Calculated properties

| Compound | Space group | System | Functional | Remark | Result | experiment |
|---|---|---|---|---|---|---|
| Y-Co-Pt compound Y4Co3Pt | P4/mmm | - | OFR2 | - | mean density of states in a window of roughly ±0.2 eV centred on E_F 0.429 states/eV per atom; near-E_F spin polarization 20.42 %; maximum atom-resolved spin moment 1.130 μB | - |
| Mo4TiSTe9 | Cm | - | r²SCAN+rVV10 | - | cell volume per atom 25.5 A^3/atom | - |
| C6Br4O6Ru2 | C2/m | sheared by +2.4% between the [100] and [010] axes | r²SCAN+D3(BJ) | doubtful | m_e* 3.26 m₀ | - |
| Ti-Ta-Ru compound Ti2TaRu | Ama2 | - | SevenNet-0 (machine-learned potential) | - | modulus of rigidity (Hill average) 32.27 GPa; E_VRH 91.48 GPa; Voigt-Reuss-Hill Poisson ratio ν_VRH 0.417; polycrystalline longitudinal sound velocity 4.841 km/s; isotropic aggregate V_S 1.823 km/s; Debye temperature derived from elastic moduli 243.7 K | - |
| Cu2ZnSnS4 | I-4 | - | HSE06 | - | theoretical lowest direct band-gap energy E_dir 1.485 eV; directional harmonic mean hole mass ⟨1/m_h*⟩⁻¹ 0.435 m₀ | - |
| PbMg2SeTe2 | Cm | - | PBEsol | - | m_e* 0.56 m₀ | - |
| barium hafnium niobium selenide (Ba2HfNbSe6) | P4/mmm | - | PBEsol | - | theoretical VBM–CBM gap 0.00 eV | - |
| Np-Rh-Al compound Np2Rh2Al | P4/mbm | - | PET-OMat-S (machine-learned potential) | - | modulus of rigidity (Hill average) 24.64 GPa; E_VRH 69.03 GPa; elastic constant C11 139.9 GPa; elastic constant C12 91.68 GPa; elastic constant C13 111.8 GPa; elastic constant C33 143.6 GPa | - |
| Mn-Al-Pb compound MnAlPb | P4/nmm | using the MnAlGe cell parameters | TASK | - | mean density of states in a window of roughly ±0.2 eV centred on E_F 0.276 states/eV per atom; near-E_F spin polarization 36.72 %; maximum atom-resolved spin moment 2.613 μB | - |
| Rh-Pd-Pt compound Rh6PdPt | Cmmm | - | LDA | - | mean density of states in a window of roughly ±0.2 eV centred on E_F 1.525 states/eV per atom | - |
| Ca-Au-Bi compound CaAu4Bi4 | I4/m | - | PBEsol | without LO-TO splitting | highest phonon wavenumber at q = 0 (without LO–TO splitting) 184 cm-1 | - |
| LiNbO3-type MgTiO3 | R3c | - | SevenNet-0 (machine-learned potential) | - | elastic constant C44 54.51 GPa; Voigt-Reuss-Hill Poisson ratio ν_VRH 0.314; polycrystalline longitudinal sound velocity 7.920 km/s; isotropic aggregate V_S 4.126 km/s; Debye temperature derived from elastic moduli 626.7 K | MgTiO3 (R-3): Debye temperature = 687 K (from elastic constants, from the density and sound velocities measured by Liebermann); MgTiO3 (ilmenite structure, R-3): longitudinal speed of sound = 8.38 km/s (polycrystal), transverse speed of sound = 4.49 km/s (polycrystal) |
| Y-Zn-Al compound Y2ZnAl | P4/mmm | - | HSE12 | - | mean density of states in a window of roughly ±0.2 eV centred on E_F 0.315 states/eV per atom; average Fermi velocity 6.301 10⁵ m/s | - |
| Hf-Ga-Al compound Hf6GaAl | P-6m2 | - | MACE-MPA-0 (machine-learned potential) | - | bulk modulus B_0 113 GPa | - |
| magnesium copper oxide (MgCu2O3) | Pmmn | under uniaxial strain of +0.5% in the [100] direction | optPBE-vdW | - | cell volume per atom 10.4 A^3/atom | unstrained MgCu2O3 (Pmmn): volume = 9.94 Å³/atom (diffraction) |
| lithium bismuth oxide (Li7BiO6) | R3 | - | PBE0 | - | theoretical lowest direct band-gap energy E_dir 4.561 eV | - |
| ScCoTiSi2 | C2/m | - | r2SCAN | - | formation energy from the elements -0.78 eV/atom | - |
| zirconium germanide (ZrGe2) | P4/nmm | - | PBEsol | - | mean density of states in a window of roughly ±0.2 eV centred on E_F 0.839 states/eV per atom; energy relative to the P6222 phase 183.0 meV per atom | - |
| RbNa2Au3BiSb | R3m | - | AM05 | doubtful: it includes the strain energy of another functional's geometry | formation energy from the elements -0.32 eV/atom | - |
| SrCu6F8 | R-3 | - | LDA | - | directional harmonic mean hole mass ⟨1/m_h*⟩⁻¹ 5.865 m₀ | - |
| lanthanum aluminum lutetium oxide (La2AlLuO6) | Pm | under uniaxial strain of -1% in the [001] direction | PBEsol | - | a-axis lattice constant 5.864 Å; b lattice parameter 3.851 Å; c-axis lattice parameter 7.640 Å; density ρ 5.911 g/cm^3; average nearest-neighbour interatomic distance 2.019 Å; min. O–1NN distance 1.769 Å | - |
| sodium copper manganese selenide (NaCuMnSe2) | Cm | ε_biax = +0.8% in the (001) plane | PBEsol | - | cell volume per atom 20.1 A^3/atom | - |
| C4Br2F6Te | C2/c | at p = 4.5 GPa | r²SCAN+rVV10 | - | cell volume per atom 14.5 A^3/atom | - |
| sodium silver manganese telluride (NaAgMnTe2) | Cm | at p = 0.5 GPa | r2SCAN | - | distance from manganese to the furthest atom in its first coordination sphere 3.149 Å; (V − V_0)/V_0 -1.734 % | - |
| Ba-Au-Al-Ga compound BaAu2AlGa | Pmm2 | sheared by +3.6% between the [010] and [001] axes | SCAN | - | mean density of states in a window of roughly ±0.2 eV centred on E_F 0.540 states/eV per atom | - |
| Ti-Re-Al compound Ti3Re8Al | P3m1 | - | r2SCAN | - | formation energy from the elements -0.21 eV/atom | - |
| copper aluminum gallium telluride (Cu3AlGa2Te6) | P31m | - | r2SCAN | - | mean density of states in a window of roughly ±0.4 eV centred on E_F 0.219 states/eV per atom | - |
| Ru-Co-Cu compound Ru2Co4Cu | R3m | - | MACE-MPA-0 (machine-learned potential) | - | elastic constant C44 88.80 GPa; Voigt-Reuss-Hill Poisson ratio ν_VRH 0.287; polycrystalline longitudinal sound velocity 5.978 km/s; isotropic aggregate V_S 3.267 km/s; Debye temperature derived from elastic moduli 471.9 K | - |
| TiNb3CN3 | P3m1 | under uniaxial strain of -3.6% in the [11-20] direction | r2SCAN | - | a-axis lattice constant 3.033 Å; c-axis lattice parameter 10.84 Å; density ρ 7.472 g/cm^3; average nearest-neighbour interatomic distance 2.168 Å; min. Nb–1NN distance 2.165 Å; distance from niobium to the furthest atom in its first coordination sphere 2.297 Å | - |
| manganese cobalt germanide (MnCo2Ge) | Fm-3m | ε_biax = +1.6% in the (001) plane | BLYP | - | net magnetic moment μ 1.26 μB per atom | unstrained MnCo2Ge (Fm-3m): saturation moment per atom = 1.28 μB |
| Co4Rh | I4/m | - | optPBE-vdW | - | cell volume per atom 11.8 A^3/atom | - |
| gold nickel arsenide (Au5NiAs) | P4/mmm | - | MACE-MPA-0 (machine-learned potential) | - | modulus of rigidity (Hill average) 21.25 GPa; E_VRH 59.47 GPa; elastic constant C11 123.3 GPa; elastic constant C12 87.89 GPa; elastic constant C13 87.34 GPa; elastic constant C33 117.9 GPa | - |